Crystal	Space group	Case	Theory	Result	expt.
VW2	I4/mmm	-	r2SCAN	mass per unit volume 15.52 g/cc; average distance from each atom to its closest neighbor 2.676 Å; unit-cell parameter a 3.106 Å; lattice constant c 9.286 Å; mean bond length between the W site and its 8 nearest neighbours 2.692 Å	-
lanthanum scandate	P-6m2	-	r2SCAN	mass per unit volume 4.123 g/cc; average distance from each atom to its closest neighbor 2.225 Å; unit-cell parameter a 5.980 Å; lattice constant c 3.016 Å; mean bond length between the Sc site and its 6 nearest neighbours 2.179 Å	LaScO3 (perovskite, Pnma): density = 5.786 g/cm³ (from unit-cell volume)
ordered Si0.25Ge0.75O2	P2/m	-	r2SCAN	mass per unit volume 5.804 g/cc; average distance from each atom to its closest neighbor 1.833 Å; unit-cell parameter a 4.350 Å; b 2.821 Å; lattice constant c 8.720 Å; conventional unit cell angle β 90.36 deg	-
TeSe3	R-3c	-	r2SCAN	mass per unit volume 6.021 g/cc; average distance from each atom to its closest neighbor 2.826 Å; unit-cell parameter a 7.075 Å; lattice constant c 13.91 Å; mean bond length between the Se site and its 2 nearest neighbours 2.826 Å	-
Ta2NbV3Mn6	Cmmm	-	r2SCAN	mass per unit volume 10.03 g/cc; average distance from each atom to its closest neighbor 2.538 Å; unit-cell parameter a 4.178 Å; b 12.56 Å; lattice constant c 5.915 Å; average bond length from Nb to its 14 closest atoms 2.758 Å	-
YInSe2	R-3m	-	PBEsol	mass per unit volume 5.529 g/cc; average distance from each atom to its closest neighbor 2.938 Å; unit-cell parameter a 4.062 Å; lattice constant c 22.80 Å; mean bond length between the Y site and its 6 nearest neighbours 2.849 Å	-
MoCuAl4	R-3m	-	r2SCAN	mass per unit volume 4.417 g/cc; average distance from each atom to its closest neighbor 2.492 Å; unit-cell parameter a 3.885 Å; lattice constant c 23.08 Å; mean bond length between the Mo site and its 8 nearest neighbours 2.681 Å	-
SbInO3	R3c	-	PBEsol	mass per unit volume 6.295 g/cc; average distance from each atom to its closest neighbor 2.053 Å; unit-cell parameter a 5.888 Å; lattice constant c 15.00 Å; average bond length from Sb to its 6 closest atoms 2.434 Å	-
MgGe4O9	C2	-	r2SCAN	mass per unit volume 4.734 g/cc; average distance from each atom to its closest neighbor 1.787 Å; unit-cell parameter a 7.063 Å; b 10.54 Å; lattice constant c 4.821 Å; conventional unit cell angle β 116.3 deg	-
PdPtGeSi	Pmc21	-	r2SCAN	mass per unit volume 10.67 g/cc; average distance from each atom to its closest neighbor 2.435 Å; unit-cell parameter a 3.600 Å; b 6.122 Å; lattice constant c 5.682 Å; mean bond length between the Pd site and its 10 nearest neighbours 2.704 Å	-
Sc4Zr2Cr2ON	I4/mmm	-	PBEsol	mass per unit volume 4.960 g/cc; average distance from each atom to its closest neighbor 2.333 Å; unit-cell parameter a 6.054 Å; lattice constant c 9.068 Å; mean bond length between the Cr site and its 12 nearest neighbours 3.087 Å	-
L12 MnNi3	Pm-3m	under uniaxial strain of +2% in the [001] direction	r2SCAN	mass per unit volume 8.535 g/cc; average distance from each atom to its closest neighbor 2.492 Å; shortest Ni nearest-neighbour distance 2.492 Å; longest Ni–neighbour distance in the first coordination sphere 2.526 Å; ⟨ε⊥⟩ -0.672 %	-
SrIrGe2	R-3m	-	r2SCAN	mass per unit volume 8.317 g/cc; average distance from each atom to its closest neighbor 2.690 Å; unit-cell parameter a 4.178 Å; lattice constant c 16.84 Å; mean bond length between the Ir site and its 6 nearest neighbours 2.538 Å	-
HfAuIn	F-43m	+2% (001) biaxial strain	r2SCAN	mass per unit volume 12.05 g/cc; average distance from each atom to its closest neighbor 2.801 Å; shortest Au nearest-neighbour distance 2.801 Å; longest Au–neighbour distance in the first coordination sphere 2.801 Å; lattice strain Δd/d0 of the (001) planes -1.930 %	-
Cu8Ag	I4/mmm	-	r2SCAN	mass per unit volume 9.392 g/cc; average distance from each atom to its closest neighbor 2.503 Å; unit-cell parameter a 7.747 Å; lattice constant c 3.631 Å; mean bond length between the Ag site and its 12 nearest neighbours 2.625 Å	-
CsTcF6	Fm-3m	-	r2SCAN	mass per unit volume 2.462 g/cc; average distance from each atom to its closest neighbor 2.017 Å; unit-cell parameter a 9.762 Å	-
TaNb2Co6Cu3	Immm	-	PBEsol	mass per unit volume 10.48 g/cc; average distance from each atom to its closest neighbor 2.498 Å; unit-cell parameter a 4.076 Å; b 5.794 Å; lattice constant c 12.22 Å; average bond length from Nb to its 8 closest atoms 2.500 Å	-
Pb4Bi	P-3m1	-	r2SCAN	mass per unit volume 11.00 g/cc; average distance from each atom to its closest neighbor 3.502 Å; unit-cell parameter a 3.502 Å; lattice constant c 14.75 Å; mean bond length between the Pb site and its 12 nearest neighbours 3.540 Å	-
vacancy-ordered double perovskite Rb2TiCl6	Fm-3m	-	r2SCAN	mass per unit volume 2.883 g/cc; average distance from each atom to its closest neighbor 2.613 Å; unit-cell parameter a 9.980 Å; mean bond length between the Ti site and its 6 nearest neighbours 2.351 Å	density = 2.92 g/cm³ (298 K), a = 9.94 Å (K2PtCl6 type (J1_1))
CaLaAuCu	P3m1	-	r2SCAN	mass per unit volume 6.859 g/cc; average distance from each atom to its closest neighbor 2.786 Å; unit-cell parameter a 4.927 Å; lattice constant c 5.061 Å; mean bond length between the Au site and its 2 nearest neighbours 2.530 Å	-
double perovskite Ba2YSbO6	-	-	r2SCAN	mass per unit volume 6.436 g/cc; average distance from each atom to its closest neighbor 2.213 Å; unit-cell parameter a 8.434 Å; mean bond length between the Y site and its 6 nearest neighbours 2.226 Å	a = 8.403 Å
La3Zn2Si	P4/mmm	-	r2SCAN	mass per unit volume 6.069 g/cc; average distance from each atom to its closest neighbor 3.200 Å; unit-cell parameter a 3.718 Å; lattice constant c 11.39 Å; mean bond length between the Si site and its 8 nearest neighbours 3.214 Å	-
zinc-blende ZnS	F-43m	under uniaxial strain of -2% in the [001] direction	r2SCAN	mass per unit volume 4.156 g/cc; average distance from each atom to its closest neighbor 2.330 Å; shortest S nearest-neighbour distance 2.330 Å; longest S–neighbour distance in the first coordination sphere 2.330 Å; ⟨ε⊥⟩ 0.762 %	unstrained ZnS (zincblende, F-43m): density = 4.08 g/cm³ (theoretical (fully dense))
HfLi3CuZn	R3m	-	r2SCAN	mass per unit volume 6.276 g/cc; average distance from each atom to its closest neighbor 2.543 Å; unit-cell parameter a 4.789 Å; lattice constant c 13.12 Å; mean bond length between the Li site and its 6 nearest neighbours 2.459 Å	-